Simulation summary

Calculations on beta-iron monoboride (Pnma, no. 62) (ε_biax = -2.4% in the (100) plane) with MACE-MPA-0 (machine-learned potential) yield a cell volume per atom of 7.6 Å³/atom. In experiments on unstrained FeB (Pnma), the volume is 8.23 Å³/atom (300 K, diffraction). Calculations on Be3ZnSe4 (P-43m) with PET-OMat-S (machine-learned potential) yield a cell volume per atom of 18.9 Å³/atom. Calculations on Ca3SSe2 (P-6m2, no. 187) (P-6m2 configuration, 25% heteroatomic pairs) with PET-MAD-S 1.6+D3(BJ) (machine-learned potential) yield a cell volume per atom of 24.9 Å³/atom. With SevenNet-l3i5 (machine-learned potential), we obtain for CsCl-type cobalt monosilicide a cell volume per atom of 10.8 Å³/atom. With PBE+U, we obtain for ordered GdGa1.2Al1.8 (R-3m, no. 166) a cell volume per atom of 19.8 Å³/atom. With rev-vdW-DF2, we obtain for NiBrI (R3m, no. 160) a cell volume per atom of 25.5 Å³/atom. Calculations on coloradoite (mercury telluride) with WC yield a cell volume per atom of 34.9 Å³/atom. Measurements on it find a volume of 33.50 Å³/atom (diffraction). With PET-OMat-S (machine-learned potential), we obtain for silver bismuth sulfide (R-3m, no. 166) (P-3m1 symmetry prior to optimization) a cell volume per atom of 22.6 Å³/atom. In the lab, AgBiS2 (P-3m1) shows a volume of 22.79 Å³/atom (diffraction). Calculations on Ni2Cu5 (C2/m, no. 12) (ε_biax = -3% in the (001) plane) with PBE yield a cell volume per atom of 11.3 Å³/atom. Calculations on Ba2ZrTiO6 (P4/mmm, no. 123) (pressure: 4 GPa) with rev-vdW-DF2 yield a cell volume per atom of 13.8 Å³/atom. With PET-OMat-S (machine-learned potential), we obtain for CaMn2Sb2 (P-3m1, no. 164) (ε_biax = -1.6% in the (0001) plane) a cell volume per atom of 26.0 Å³/atom. Calculations on In2BAsSb2 (Pm, no. 6) with PET-MAD-S 1.6 (machine-learned potential) yield a cell volume per atom of 26.5 Å³/atom.